TaNbMo2P4 (P3m1) by SevenNet-l3i5 (machine-learned potential) => cell volume per atom 15.4 A^3/atom
Mg$_{2}$GaVP$_{4}$ (I$\bar{4}$), +2% (100) biaxial strain by DFT-PBEsol (remark: without LO-TO splitting) => top zone-centre optical mode 415 cm^-1
ZrSiC2 (P3m1), -2% biaxial strain in the (0001) plane by DFT-HSE06 => calculated lowest direct bandgap 1.177 eV
GeSi$_{3}$ (P3m1), -1.2% (0001) biaxial strain by PBE0@PBE => calculated bandgap energy 1.36 eV
ScZnTlC$_{2}$ (P$\bar{4}$m2) by DFT-PBEsol (remark: doubtful) => N(E) within ~0.2 eV of E$_{F}$ 0.174 states/eV per atom
SnSi$_{4}$C$_{5}$ (R3m) by DFT-PBEsol => hole effective mass (harmonic mean over directions) 0.608 m0
Sn4SSe3 (Pm) by rev-vdW-DF2 => electron effective mass m* 0.18 m0
BaSi2 (P6/mmm), at 2 GPa by r2SCAN+D3(BJ) => lowest zone-centre optic mode frequency (negative when imaginary) -87.62 cm^-1
Re1 S4 V1, 2D sheet, -2% biaxial strain in its plane by DFT-HSE06 => calculated bandgap energy 2.04 eV
Cr3V2O8 (P21) by PBE+U => lattice constant a 5.989 Å, unit cell dimension b 8.497 Å, unit-cell parameter c 6.531 Å, β angle of the conventional unit cell 116.4 °
WCoPtNi (Pmmm), -0.8% biaxial strain in the (001) plane by DFT-PBE => calculated bandgap energy 0.00 eV
CsPbI$_{3}$ (Pm$\bar{3}$m), cell parameters taken from CsPbBr$_{3}$ by DFT-PBE => lowest zone-centre optic mode frequency (negative when imaginary) 16.60 cm^-1
Li2HfCoP2 (P-4m2) by WC => E$_{f}$ -0.72 eV atom⁻¹
L11 CoPt by DFT-PBE => cell volume per atom 13.6 A^3/atom; vs observed: CoPt (P4/mmm): volume 13.34 Å³/atom (diffraction)
B$_{3}$P$_{2}$As (Cmc2$_{1}$) by GLLB-SC (remark: doubtful) => electron effective mass m* 0.33 m0
Y$_{2}$Mn$_{5}$Fe$_{6}$Co$_{6}$ (R$\bar{3}$m) by DFT-PBE => largest on-site spin moment 1.960 μ_B
GaAlPBi (Pmm2) by DFT-PBEsol => bulk modulus B$_{0}$ 58 GPa
KCdSb (P4/nmm), +0.75% strain applied along the [110] axis by DFT-r2SCAN => average transverse strain -0.210 %
Ga$_{2}$AlNAs$_{2}$ (Imm2) by PET-OMat-S (machine-learned potential) => lowest zone-centre optic mode frequency (negative when imaginary) 70.22 cm^-1
Zn2HfSnO6 (R3), +1.6% biaxial strain in the (11-20) plane by DFT-PBE => energy relative to the unstrained structure 4.901 meV/atom, average in-plane stress (tensile positive) 4.045 GPa
Hf$_{5}$CN$_{4}$ (R$\bar{3}$m), biaxially strained by -2.4% in the (0001) plane, cell otherwise fixed by DFT (LDA) => N(E) within ~0.2 eV of E$_{F}$ 0.272 states/eV per atom
Ga$_{2}$AlP$_{3}$ (P6$_{3}$mc) by HSE06@PBE => calculated lowest direct bandgap 2.439 eV
BaPbRu$_{2}$O$_{6}$ (Imm2) by MACE-MPA-0 (machine-learned potential) => cell volume per atom 13.2 A^3/atom
wurtzite ZnS (P63mc), -3% uniaxial strain along [1-100] by HSE06@PBE => calculated bandgap energy 3.13 eV; vs observed: unstrained ZnS (2H, P63mc): band gap 3.91 eV (2 K, gap at Gamma)
TaRu (P4/mmm), +1% biaxial strain in the (001) plane by MACE-MPA-0 (machine-learned potential) => cell volume per atom 16.1 A^3/atom; vs observed: unstrained TaRu (P4/mmm): volume 15.37 Å³/atom (diffraction)
PbLa$_{2}$TiO$_{6}$ (R$\bar{3}$) by MACE-MPA-0 (machine-learned potential) (remark: without LO-TO splitting) => top zone-centre optical mode 611 cm^-1
AuSb$_{2}$ (Fm$\bar{3}$m) by DFT-r2SCAN => calculated bandgap energy 0.00 eV; vs observed: AuSb2 (C2): band gap 0 eV (a metal, no gap)
WAl$_{4}$ (I4/m) by DFT-PBE => N(E) within ~0.2 eV of E$_{F}$ 0.515 states/eV per atom
K$_{2}$Na$_{2}$Mn$_{3}$O$_{6}$ (P$\bar{1}$) by DFT-r2SCAN => largest on-site spin moment 3.550 μ_B
Sr$_{2}$AlBiO$_{6}$ (Fm$\bar{3}$m), P = 9 GPa by rev-vdW-DF2 => electron effective mass m* 0.22 m0
KIn2CP (P4mm), -0.75% biaxial strain in the (110) plane by DFT-PBE (remark: doubtful) => N(E) within ~0.2 eV of E$_{F}$ 0.161 states/eV per atom
SnPbHf$_{2}$O$_{6}$ (Amm2) by DFT (LDA) => hole effective mass (harmonic mean over directions) 0.541 m0